Simulation summary

Crystal  Symmetry  System  Method  Remark  Result  measured
ZrBa2Li2S5  C2/m, #12  (001) in-plane biaxial strain of -1%  GGA-PBEsol  doubtful  average ε∞ 6.273; static refractive index n(0) averaged over directions 2.505  -
Sn2ZrO6  P-31m, #162  -  LDA  -  compression modulus 207 GPa  -
GaV2C MAX phase  -  +3.6% strain along [11-20], no Poisson relaxation  HSE  without LO-TO splitting  highest optical phonon frequency at Γ 709 cm⁻¹  -
CuPtMo  P-6m2, #187  -  HSE  -  lowest zone-centre optic mode frequency (negative when imaginary) 63.77 cm⁻¹  -
BiFr4AsSb4  Fmm2, #42  -  HSE  -  computed minimum vertical band gap 0.765 eV  -
Cr7V  I4/mmm, #139  -  PET-OMat-S (machine-learned potential)  without LO-TO splitting  highest optical phonon frequency at Γ 338 cm⁻¹  -
ordered Sc0.5Ga0.25Al0.25N  I-4, #82  -  PBE0  -  computed minimum vertical band gap 4.925 eV  -
PbCsBr2Cl  Cmc2_1, #36  -  r²SCAN  -  E_f -1.66 eV atom⁻¹  -
TaV  P4/nmm, #129  -  r²SCAN  doubtful  phonon-induced electrical resistivity parallel to the basal plane at 300 K 34.47 uOhm cm; ρc (phonon-limited, 300 K) 45.11 uOhm cm; total EPC strength λ 1.601; electron mean free path at 300 K 1.428 nm  Ta0.5V0.5 (alloy, Im-3m): electron–phonon coupling constant 0.558 (by McMillan's formula, McMillan formula)
Sc2NO  C2/m  -  LDA  -  computed energy gap 0.00 eV  -
Bi3Al2Ga3Sb2  C2, #5  (001) in-plane biaxial strain of +0.8%  GGA-PBEsol  -  volume per atom 30.8 Å³ per atom  -
Al2NP  Pmn21  +3% biaxial strain in the (001) plane, other dimensions held  evGW0@r2SCAN  -  computed minimum vertical band gap 1.451 eV  -
Mg2Sb2O7  C2/m, #12  -  r²SCAN  -  harmonic average of the effective mass of holes over crystal directions 4.287 m_0  -
GaSe  Fm-3m  -  rev-vdW-DF2  -  volume per atom 20.9 Å³ per atom  GaSe (P63/mmc): volume 24.13 Å³/atom (diffraction)
VZrHfN3  P3m1, #156  cell parameters taken from HfZrTiN3  GGA-PBEsol  -  density of states within about 0.2 eV of the Fermi energy 0.512 states/eV per atom; intraband plasma frequency ωp (isotropic average) 5.693 eV; intraband plasma frequency ωp (E ∥ ab) 5.678 eV; Drude plasma frequency for light polarized along c 5.721 eV; (ρλ)_avg over directions 8.428 10⁻¹⁶ Ω m²; resistivity–mean free path product in the basal plane 7.808 10⁻¹⁶ Ω m²  -
MgZn3Se2Te2  Pm  on the lattice of CdZn3Se2Te2  HSE  -  computed energy gap 1.78 eV  -
ordered LiBa0.5Sr0.5Sb  P-3m1, #164  cell parameters taken from Li2BaCaSb2  AM05  -  lowest zone-centre optic mode frequency (negative when imaginary) 68.51 cm⁻¹  -
Cu3BaO4  Cmmm, #65  -  N12  -  volume per atom 14.8 Å³ per atom  volume 14.97 Å³/atom (diffraction)
MgHgGe2As4  I-4  -  optPBE-vdW  -  highest Γ-point phonon frequency of the simulation cell 279.3 cm⁻¹  -
NbTaHfC3  P3m1, #156  (11-20) in-plane biaxial strain of -1.2%  r²SCAN  -  cell length a 3.179 Å; cell length c 7.731 Å; crystallographic density Dx 11.87 g/cm³; average nearest-neighbor distance ⟨dNN⟩ 2.223 Å; shortest C–neighbor distance in the first coordination shell 2.198 Å; longest center-to-vertex distance in the C coordination polyhedron 2.297 Å  -
LuScIn2N4  P2/m  -  mBEEF  -  harmonic average of the effective mass of holes over crystal directions 0.423 m_0  -
PdSr2Ba2  P4/mmm, #123  -  AM05  -  E_f -0.19 eV atom⁻¹  -
BaLi2O2  P-3m1, #164  -  vdW-DF-cx  -  E_f -2.22 eV atom⁻¹  -
Al3NiCa3Si2  P-62m, #189  -  OFR2  -  E_f -0.48 eV atom⁻¹  -
ordered ZnSe0.2Te0.8  I-4m2, #119  -  GGA-PBEsol  -  average electron effective mass 0.08 m_0  -
ordered In0.75Ga0.25As0.25P0.25Sb0.5  Cm, #8  (001) in-plane biaxial strain of -1.5%  BEEF-vdW  -  E_strain 3.542 meV atom⁻¹; mean in-plane stress σ∥ (positive = tensile) -1.207 GPa  -
IrCu8  I4/mmm  -  LDA  doubtful: it includes the strain energy of another functional's geometry  E_f 0.06 eV atom⁻¹  -
LuNbSi  P4/nmm  -  GGA-PBEsol  -  lowest zone-centre optic mode frequency (negative when imaginary) 93.89 cm⁻¹  -
ordered BiSbSTe1.5Se0.5  Cm, #8  -  optB86b-vdW  doubtful  harmonic average of the effective mass of holes over crystal directions 0.270 m_0  -
Ag2HgGeSe2Te2  Fmm2  +1.5% uniaxial strain along [100]  PET-MAD-S 1.6 (machine-learned potential)  -  volume per atom 29.6 Å³ per atom  -
NiRh2LiC  P4/mmm, #123  -  MACE-MPA-0 (machine-learned potential)  -  E_f -0.11 eV atom⁻¹  -
Zn3Be2SSe4  R3m, #160  under 4 GPa  r²SCAN  without LO-TO splitting  highest optical phonon frequency at Γ 576 cm⁻¹  -